Calculated properties

Crystal	Space group	System	Theory	Remark	Result	experiment
CuAu-ordered InGaP2	P-4m2	-	GFN1-xTB (tight binding)	without LO-TO splitting	highest zone-center phonon frequency 334 cm-1	InGaP2 (alloy, F-43m): highest zone-centre phonon 372 cm⁻¹ (infrared transmission)
Mg2Ge2N3Cl3	R3	-	PET-OMAD-S (machine-learned potential)	-	lowest optical phonon at the zone centre (negative if imaginary) 83.74 cm⁻¹	-
Bi2 Sb2 Sn1 Te7	P-3m1, No. 164	under 1.5 GPa pressure	PET-OMat-S+D3(BJ) (machine-learned potential)	-	volume 31.3 Å³/atom	-
BaMnAu2 intermetallic	P4/mmm, No. 123	-	SevenNet-0 (machine-learned potential)	-	bulk modulus 50 GPa	-
Ta3Mo5	Pmmm	-3% biaxial strain in the (010) plane	BLYP	-	density of states within about 0.2 eV of the Fermi level 0.514 states/eV per atom	-
Cd1 Pb1 S1 Se1	R3m, No. 160	-	DFT (PBEsol)	-	mean electron effective mass 0.21 m_e	-
LiAlSn2O6	R3	+2.4% biaxial strain in the (0001) plane	DFT (PBE)	-	calculated band gap 2.25 eV	-
Sb1 Sc1 Se1 Te2	-	sheet	hybrid DFT (HSE06)	doubtful	electron affinity 4.09 eV	-
NaLiTa2O6 (sodium lithium tantalum oxide)	R3, No. 146	uniaxial strain ∥ [0001]: -1.5%	DFT (PBE)	-	volume 11.6 Å³/atom	-
15R-silicon carbide	R3m, No. 160	-	RPBE	-	volume 10.6 Å³/atom	SiC (P3m1): volume 10.34 Å³/atom (diffraction)
SrCaZr2O6 (strontium calcium zirconium oxide)	P4/mmm, No. 123	-	DFT (r2SCAN)	-	calculated smallest direct gap 3.971 eV	-
TaSnTe4	-	sheet	DFT (LDA)	doubtful: it includes the strain energy of another functional's geometry	formation energy -0.12 eV/atom	-
La2NiLiSb4	P-4m2	-	PET-OMat-S (machine-learned potential)	without LO-TO splitting	highest zone-center phonon frequency 411 cm-1	-
NbW2MoSe8	Pmm2	+3% uniaxial strain along [001]	DFT (LDA)	doubtful	density of states within about 0.4 eV of the Fermi level 0.263 states/eV per atom	-
wurtzite indium arsenide	P6_3mc, No. 186	-	PET-OMat-S+D3(BJ) (machine-learned potential)	-	elastic constant C44 21.01 GPa; Poisson's ratio (Hill average) 0.298; Vickers hardness (empirical estimate) 3.722 GPa; longitudinal speed of sound in a polycrystal 3.943 km/s; transverse speed of sound in a polycrystal 2.116 km/s; elastic Debye temperature 230.0 K	InAs (F-43m): Poisson's ratio 0.282 (isotropic average of measured elastic constants), Knoop hardness 4.22 GPa, longitudinal speed of sound 4.28 km/s, transverse speed of sound 2.35 km/s; InAs (zincblende, F-43m): Debye temperature 251 K (calorimetric, low-temperature limit)
In2SbBi	P4mm	at 6 GPa	r²SCAN+D3(BJ)	without LO-TO splitting	highest zone-center phonon frequency 158 cm-1	-
CuAu-ordered Ga2AsSb	P-4m2	-	DFT (PBEsol)	-	formation energy -0.19 eV/atom	-
Sr3Mn2O8	R-3m	-	DFT (r2SCAN)	-	hole mass (harmonic mean over directions) 2.225 m_e; largest spin moment on one atom 1.681 μB	-
SnGe2Si3N8	C2	+1% biaxial strain in the (001) plane	HSE06@PBE	-	calculated smallest direct gap 3.856 eV	-
Cd1 O10 Si4 Zn1	Amm2, No. 38	-	MACE-MPA-0 (machine-learned potential)	-	bulk modulus 168 GPa	-
Li5Ag3CrO6 (lithium silver chromium oxide)	P6_3cm, No. 185	-	DFT (r2SCAN)	-	largest spin moment on one atom 1.860 μB	-
YVO3 (yttrium vanadium oxide)	Pm-3m, No. 221	-	PET-OMat-S (machine-learned potential)	not the ground state	lowest optical phonon at the zone centre (negative if imaginary) -174.1 cm⁻¹	-
Th2Sb2TeSe	P21/m	at 3 GPa	PET-OMat-S (machine-learned potential)	-	volume 27.4 Å³/atom	-
HfSn3O8 (hafnium tin oxide)	P2, No. 3	-	SCAN	-	hole mass (harmonic mean over directions) 2.422 m_e	-
CsLaAl2Ge2 (cesium lanthanum aluminum germanide)	Pmm2, No. 25	-	DFT (PBEsol)	-	density of states within about 0.2 eV of the Fermi level 0.598 states/eV per atom	-
ordered WS0.25Se1.75	Pm, No. 6	applied [010]–[001] shear of +1.2%	MACE-MPA-0+D3(BJ) (machine-learned potential)	-	energy relative to the unstrained cell 0.171 meV/atom; shear stress 0.222 GPa	-
orthorhombic magnesium germanium nitride	-	(001) biaxial strain, ε = -3%	PET-OMat-S+D3(BJ) (machine-learned potential)	-	energy relative to the unstrained cell 23.87 meV/atom; mean in-plane stress, positive in tension -11.42 GPa	-
Li2MgSb (lithium magnesium antimonide)	P6_3/mmc, No. 194	-	PET-MAD-S 1.6 (machine-learned potential)	-	volume 21.7 Å³/atom	-
LaLi2GaO4 (lanthanum lithium gallium oxide)	C2/m, No. 12	under 10 GPa pressure	DFT (PBE)	-	calculated smallest direct gap 2.804 eV	-
titanium trifluoride	-	sheet	WC	-	net magnetic moment 0.25 μB/atom	-
Ca2Cu6P5 (calcium copper phosphide)	I4/mmm, No. 139	(001) biaxial strain, ε = +1%	PET-OMat-S (machine-learned potential)	-	energy relative to the unstrained cell 1.298 meV/atom; mean in-plane stress, positive in tension 1.347 GPa	-
dhcp magnesium	P6_3/mmc, No. 194	P63/mmc starting geometry	EAM (force field)	-	volume 22.7 Å³/atom	-